Computed values

| Compound | Space group | System | Functional | Remark | Result | experimental value |
|---|---|---|---|---|---|---|
| IrCoAl4 | Cmmm | - | GGA-PBE | - | average DOS within approximately ±0.2 eV of the Fermi level 0.420 states/eV per atom | - |
| Pd₃Sn | Pm3̄m | with the lattice vectors of CoPd₃ | TPSS | doubtful | average DOS within approximately ±0.2 eV of the Fermi level 0.228 states/eV per atom | - |
| NbTaN₂ | P6̄ | - | PET-OMAD-S (machine-learned potential) | - | shear modulus (VRH average) 166.2 GPa; Young's modulus E in the Hill approximation 416.2 GPa; C11 463.8 GPa; C12 205.4 GPa; C13 148.7 GPa; C33 590.7 GPa | - |
| MoSeTe | - | sheet, in-plane εxx = εyy = -2.4% | r²SCAN | doubtful | E_vac − E_CBM 4.19 eV | - |
| NbCuO₃ | R3̄c | - | LDA | - | conduction-band effective mass 0.50 m_e | - |
| ZrRbCsCl₆ | F4̄3m | uniaxial strain ε = +1.6% along [110] | HSE06@PBE | - | theoretical smallest direct gap 5.361 eV | - |
| RuOS | Cmmm | - | GGA-PBE | - | mass density 5.978 g/cm^3; average nearest-neighbor distance 2.105 Å; a 6.351 Å; lattice parameter b 7.804 Å; c 3.343 Å; average Ru-site bond length (first coordination sphere) 2.030 Å | - |
| PbCu₄P₁₀ | R3m | - | GGA-PBEsol | doubtful: the gap is so narrow that the bands may be inverted | conduction-band effective mass 0.19 m_e | - |
| Zr₂PbBaO₆ | I4̄2m | - | GGA-PBEsol | doubtful | conduction-band effective mass 0.48 m_e | - |
| D022 Al₃Ta | I4/mmm | - | GGA-PBE | - | C13 56.39 GPa; C33 276.0 GPa; C44 103.1 GPa; Poisson's ratio from the Hill-averaged bulk and shear moduli 0.190; polycrystalline longitudinal sound velocity 6.300 km s⁻¹; transverse sound velocity vt of the polycrystalline aggregate 3.899 km s⁻¹ | - |
| Zr₃HfN₄ | Cmmm | +1.12% shear deformation between [100] and [001] | optB88-vdW | - | average DOS within approximately ±0.2 eV of the Fermi level 0.335 states/eV per atom | - |
| MoW₃O₁₂ | Amm2 | - | GGA-PBE | - | conduction-band effective mass 0.24 m_e | - |
| Ta₂ZrC₃ | C2/m | 44% unlike-species pairs, C2/m ordering | PET-MAD-S 1.6 (machine-learned potential) | - | atomic volume 11.7 Å3/atom | - |
| Ti₂SiGe | P6̄m2 | (0001) biaxial strain, ε = -2.4% | optB88-vdW | doubtful | average DOS within approximately ±0.2 eV of the Fermi level 0.503 states/eV per atom | - |
| Sn2SSe | R-3m | - | GGA-PBE | - | formation energy from the elements -0.41 eV atom⁻¹ | - |
| ZrSn2PtSe8 | C2/m | +4.5% shear strain between [001] and [010] | PET-OMat-S (machine-learned potential) | - | energy difference ΔE with respect to the unstrained lattice 2.214 meV per atom; shear stress τ 0.599 GPa | - |
| B₂NP | P6̄m2 | - | GGA-PBE | - | hole conductivity effective mass (directional harmonic mean) 0.116 m_e | - |
| GeSb₂Te₄ | - | sheet, uniaxially strained in-plane by +1%, normal to a shortest lattice vector, remaining dimensions unchanged | HSE06@PBE | - | theoretical smallest direct gap 0.771 eV | - |
| HfFe₂BaO₆ | P4/mmm | - | r²SCAN | - | formation energy from the elements -2.20 eV atom⁻¹ | - |
| ZrHfSiGeTe₈ | - | sheet, ε = +2% along the shortest lattice translation, zero transverse strain | r²SCAN | doubtful | E_vac − E_CBM 4.05 eV | - |
| GaSc5N6 | Amm2 | -0.5% biaxial strain in the (001) plane | r²SCAN | - | maximum distance from Sc to its first-shell neighbors 2.237 Å; ε⊥ (normal to the (001) plane) 0.546 % | - |
| CuF | P6₃mc | - | PBE+D3(BJ) | - | atomic volume 11.5 Å3/atom | - |
| Hf₂GeO₆ | Immm | - | GGA-PBEsol | doubtful | hole conductivity effective mass (directional harmonic mean) 1.010 m_e | - |
| W₂SSeTe₂ | P3m1 | (0001) biaxial strain, ε = +3% | r²SCAN+D3(BJ) | - | ε⊥ (normal to the (0001) plane) -1.239 % | - |
| Al₄Cu₂Ni₃Pt | P3m1 | (101̄0) biaxial strain, ε = -0.5% | PET-OMat-S (machine-learned potential) | - | energy difference ΔE with respect to the unstrained lattice 0.449 meV per atom; mean in-plane stress (negative in compression) -1.020 GPa | - |
| defect chalcopyrite CdGa2Te4 | I-4 | +3.6% biaxial strain in the (001) plane, other dimensions held | GGA-PBEsol | - | average nearest-neighbor distance 2.688 Å; d_min(Ga–first shell) 2.660 Å; maximum distance from Ga to its first-shell neighbors 2.664 Å | - |
| TaGaBa₂O₆ | P4/mmm | - | GGA-PBE | - | bulk modulus B 144 GPa | - |
| Ni₂GeSi | Pmc2₁ | - | SevenNet-l3i5 (machine-learned potential) | - | minimum optical phonon frequency ω_min at the Γ point (imaginary modes negative) 114.8 cm-1 | - |
| MnBaSb₂ | I4/mmm | - | SevenNet-l3i5 (machine-learned potential) | not the ground state | atomic volume 31.0 Å3/atom | volume 31.22 Å³/atom (diffraction) |
| SiGeO₄ | P2₁ | (001) biaxial strain, ε = +1.5% | GGA-PBE | - | energy difference ΔE with respect to the unstrained lattice 0.712 meV per atom; mean in-plane stress (negative in compression) 0.566 GPa | - |
| WPbS₂Se₂ | P2/m | uniaxial strain ε = -1.6% along [001] | rev-vdW-DF2 | - | atomic volume 22.9 Å3/atom | - |
| Ta3WC4 | Pm-3m | - | GGA-PBEsol | - | atomic volume 10.8 Å3/atom | - |